crystal  symmetry  functional  average volume per atom [Å³/atom]  experimental value
Au<sub>5</sub>In  R32  PBEsol  17.6  -
rhombohedral AlCoF6  R-3, #148  PET-OMat-S (machine-learned potential)  11.9  -
zincblende magnesium telluride  -  r²SCAN  33.7  MgTe (P63mc): volume 32.42 Å³/atom (diffraction)
SrNi<sub>2</sub>Zn<sub>3</sub>  P6/mmm  PBEsol  16.0  -
Mn<sub>4</sub>Co<sub>3</sub>Ni  P4/mmm  PBEsol  11.3  -
RaCd<sub>2</sub>As<sub>2</sub>  P-3m1  HSE06  28.8  -
VZn<sub>2</sub>CdGa<sub>3</sub>  C2/m  GAM  17.6  -
LaZnGe  Cmcm  PBEsol  22.3  -